Simulation summary

PBE predicts that Al8C3Si3 (Cm) has a density of states within about 0.4 eV of the Fermi energy of 0.190 states/eV per atom.
WC gives BiIn(1 0 0) (P4/nmm, no. 129) (d_slab = 12.4 Å) (remark: doubtful: it includes the strain energy of another functional's geometry) an E_surf of 0.54 J m⁻².
PBEsol predicts that FePt4Y (P-6m2, no. 187) has a density of states within about 0.4 eV of the Fermi energy of 0.977 states/eV per atom, a degree of spin polarisation around EF of -27.25 % and a largest atomic spin magnetic moment of 2.645 Bohr magnetons.
PBE gives a slab model of the (10-10) surface of OZn (slab thickness of about 11 Å) an electron affinity (EA) of 4.93 eV.
PET-MAD-S 1.6 (machine-learned potential) predicts that ordered Ta0.4Nb0.6N(0 1 0) (Amm2, no. 38) (d_slab = 22.2 Å) has an E_surf of 3.46 J m⁻².
PET-OMAD-S (machine-learned potential) gives a neutral Ti-on-Zr antisite in ZrTi2N3 (I4/mmm) (30-atom cell, from the pure elements) an E_form of -0.15 eV.
MACE-MPA-0 (machine-learned potential) predicts that GaMgO4Sc(11-20) (R3m, no. 160) (d_slab = 6.6 Å) has an E_surf of 1.07 J m⁻².
PBE predicts that AlFe3La4O12 (Im-3m, no. 229) has a ρ_calc of 6.812 g/cm3, an average nearest-neighbor distance of 2.075 Å, an a-axis lattice constant of 7.715 Å, an average distance from Al to its 6 nearest neighbors of 1.889 Å and an average distance from Fe to its 6 nearest neighbors of 1.942 Å.
GFN1-xTB (tight binding) predicts that a neutral Si vacancy (site 3 of 4) in SnSi4C3Ge2 (P3m1) (30-atom cell) has a density of states within about 0.4 eV of the Fermi energy of 0.312 states/eV per atom.
LDA gives NbW(0 1 0) (Cmmm, no. 65) (d_slab = 6.7 Å) a work function of 4.93 eV.
HSEsol gives CdF4Sr(11-20) (R-3m, no. 166) (d_slab = 7.9 Å) an electron affinity (EA) of 2.14 eV.
PET-OMat-S (machine-learned potential) gives MoNb2TaW (Amm2, no. 38) an isotropic shear modulus μ (Hill approximation) of 57.00 GPa, a Young's modulus E in the Hill approximation of 156.8 GPa, a largest normal-mode wavenumber at the simulation cell's Brillouin-zone center of 244.3 cm⁻¹, a formation energy referenced to the Fmm2 phases of Nb2WMo2 and Nb2WTa2 of -59.1 meV per atom, a polycrystalline Poisson's ratio ν (Hill average) of 0.376 and a longitudinal wave speed cL in a polycrystal of 4.798 km s⁻¹.
PBE predicts that neutral antisite antimony on the hafnium sublattice (Sb_Hf) in GaHf2Sb3 (P-4m2, no. 115) (24 atoms/cell) has a density of states within about 0.4 eV of the Fermi energy of 0.406 states/eV per atom.
PBEsol predicts that PdPtS2 (Pmm2) has a mean atomic volume of 18.3 A^3/atom.
PBE predicts that a neutral S vacancy (next to 3 W) in NbWS4 (P-6m2) (24-atom cell) has a density of states within about 0.4 eV of the Fermi energy of 0.421 states/eV per atom.
Stillinger-Weber (force field) gives ordered Hg0.125Zn0.875S (Pm, no. 6) a mean atomic volume of 20.5 A^3/atom.
RPBE+D3 gives a substitutional boron impurity at the beryllium site (B_Be) in As2BeGe (R3m, no. 160) (1 in every 7 substituted) a density of states within about 0.4 eV of the Fermi energy of 0.117 states/eV per atom.
GFN1-xTB (tight binding) predicts that As substituting for Se in WNbS2Se2 (P-6m2) (12.5% As) has a density of states within about 0.4 eV of the Fermi energy of 0.603 states/eV per atom.
PBE gives ordered Mg0.6Zn0.4O(1 0 0) (C2/m, no. 12) (d_slab = 8.6 Å) a work function of 5.23 eV.
SCAN gives the (11-20) surface of InAlAsSb (R3m) (8.8 Å film) (remark: doubtful: it includes the strain energy of another functional's geometry) an E_surf of 0.60 J m⁻².
LDA gives Pb substituting for Sn in bct Sn (I4/mmm) (12.5% Pb) a density of states within about 0.4 eV of the Fermi energy of 0.549 states/eV per atom.
LDA predicts that a nanosheet of PtS2 (P-3m1, no. 164) (1-layer-thick film) has an ionisation energy of 6.55 eV.
B3PW91 gives rock salt PbTe a theoretical energy gap of 1.74 eV. Measurements on it find a band gap of 0.19 eV (rock salt, 4 K, earlier experiment).
LDA gives a substitutional germanium impurity at the boron site (Ge_B) in a sheet of BN (1 in every 16 substituted) a net spin magnetisation per cell of 1 Bohr magnetons and a largest atomic spin magnetic moment of 0.182 Bohr magnetons.
PBE+D3(BJ) gives neutral antisite gallium on the tellurium sublattice (Ga_Te) (next to 1 Ga and 2 V) in GaTe4V (P2/m, no. 10) (24 atoms/cell) a density of states within about 0.4 eV of the Fermi energy of 0.571 states/eV per atom, a degree of spin polarisation around EF of -1.03 %, a net spin magnetisation per cell of 1.208 Bohr magnetons and a largest atomic spin magnetic moment of 1.511 Bohr magnetons.
MS2 gives a substitutional rubidium impurity at the cesium site (Rb_Cs) in monoclinic CsHO4S (1 in every 4 substituted) a theoretical max. energy gap near EF of 6.236 eV and a theoretical HOMO-LUMO energy gap ΔEHL of 6.236 eV.
LAK predicts that Nb5Se4 (I4/m, no. 87) has a density of states within about 0.4 eV of the Fermi energy of 0.474 states/eV per atom.
PBE0@PBE gives zinc blende CSi(1 1 0) (H-passivated thin film, t = 7.7 Å) an ionisation energy of 6.11 eV.
PBEsol gives IrCo2Pt3 (P-3m1) a density of states within about 0.4 eV of the Fermi energy of 1.234 states/eV per atom, a degree of spin polarisation around EF of -32.85 % and a largest atomic spin magnetic moment of 1.847 Bohr magnetons.
r2SCAN gives AlIr(11-20) (R-3m, no. 166) (d_slab = 7.0 Å) (remark: doubtful: it includes the strain energy of another functional's geometry) an E_surf of 2.26 J m⁻².
optB86b-vdW gives a nanosheet of BiGeSbTe4 (C2/m, no. 12) (1-layer-thick film) an ionisation energy of 5.18 eV.
PBE predicts that a substitutional bismuth impurity at the titanium site (Bi_Ti) in ordered Zr0.5Ti0.5S2 (Pmmn, no. 59) (1 in every 4 substituted) (remark: doubtful) has a unit cell dimension c of 17.65 Å and a relative variation of the volume per atom of 4.446 %.